Calculated properties

When In (I4/mmm) is measured, the volume is 26.02 Å³/atom (diffraction). r²SCAN predicts that In (Pm-3m) has an average volume per atom of 28 Å³/atom.
r²SCAN predicts that ScBP2 (P-3m1) (under 5 GPa) has a calculated band gap of 0.0 eV.
GGA-PBE gives SrCoIn4 (Pmma) a net spin moment of 0.0 μB/atom.
GGA-PBE predicts that TaHfVC3 (P3m1) (+0.5% (0001) biaxial strain) has a N(E) within ~0.4 eV of EF of 0.337 states/eV per atom, a strain energy of 0.924 meV per atom and a direction-averaged in-plane stress σip (positive for tension) of 2.857 GPa.
LDA gives V3Al3N8 (P-6) a N(E) within ~0.4 eV of EF of 0.169 states/eV per atom.
SevenNet-0 (machine-learned potential) predicts that SnZrBa2O6 (Fm-3m) (remark: without LO-TO splitting) has a highest Γ-point phonon frequency of 726 cm⁻¹.
PBE+U predicts that CoNa3B3O7 (P-1) has an average volume per atom of 12 Å³/atom.
GGA-PBEsol gives CsCu2Br3 (Cmcm) (at 1 GPa) a mean high-frequency relative permittivity of 4.304, a mean long-wavelength refractive index of 2.075 and a lowest zone-centre optic mode frequency (negative when imaginary) of -38.47 cm⁻¹.
MACE-MPA-0 (machine-learned potential) predicts that Ni4GeSi3 (R3) has a bulk elastic modulus of 174 GPa.
GGA-PBEsol gives ZrAl2CaO6 (P4/mmm) a mh* (harmonic average over directions) of 1.511 m0.
GGA-PBEsol predicts that ZnHgMgTe3 (C222) has a mh* (harmonic average over directions) of 0.167 m0 and an E − E(Imm2 ordering) of -0.331 meV per atom.
r²SCAN predicts that NbVCN (P3m1) (-3% (0001) biaxial strain) has a N(E) within ~0.2 eV of EF of 0.436 states/eV per atom, a Fermi velocity averaged over the Fermi surface of 3.735 10⁵ m/s, a strain energy of 41.27 meV per atom and a direction-averaged in-plane stress σip (positive for tension) of -23.16 GPa.
rev-vdW-DF2 gives FeCuSeTe (Pmm2) an average volume per atom of 22 Å³/atom.
r²SCAN predicts that SnFe3Ge (R3m) has a net spin moment of 1.4 μB/atom.
rev-vdW-DF2 gives a 2D sheet of ordered Hf0.75Ti0.25Se2 (uniaxially strained in-plane by +1%, normal to a shortest lattice vector, remaining dimensions unchanged) (remark: doubtful: the gap is so narrow that the bands may be inverted) a mh* (harmonic average over directions) of 0.139 m0.
GGA-PBEsol predicts that Al2GaSc3N6 (Amm2) has an average volume per atom of 12 Å³/atom.
In experiments on GdAsO4 (I41/amd), a = 7.138, c = 6.353 Å (zircon). PBE+U predicts that xenotime-type gadolinium(III) arsenate has a lattice parameter along the a axis of 7.251 Å and a unit-cell edge length c of 6.431 Å.
GGA-PBEsol gives Pt5IrGeSi5 (Pm) (remark: doubtful: it includes the strain energy of another functional's geometry) a formation energy of -0.6 eV per atom.
r²SCAN predicts that Mo3W2Al (Pm) (+1% (100) biaxial strain) has a longest Mo bond length in the first coordination shell of 3.272 Å and a strain component in the direction normal to (100) of -0.768 %.
Measurements on unstrained CdSiO3 (P21/c) find a band gap of 5.1 eV (powder, 10 K, synchrotron UV-VUV luminescence excitation edge). HSE06@PBE predicts that cadmium metasilicate (CdSiO3) (R-3c) (keeping the MgSiO3 lattice) has a calculated Eg^dir of 4.719 eV.
GGA-PBE predicts that NbCd2C2 (Imm2) (remark: doubtful: it includes the strain energy of another functional's geometry) has a formation energy of 0.8 eV per atom.
HSE06@PBE gives silver(I) orthoborate (Ag3BO3) (R-3c) a calculated Eg^dir of 2.143 eV.
SCAN predicts that rock-salt carborundum has a N(E) within ~0.2 eV of EF of 0.110 states/eV per atom and an E − E(P63mc) of 825.0 meV per atom.
GGA-PBE gives Ba2ScTaO6 (P4/mmm) a bulk elastic modulus of 144 GPa.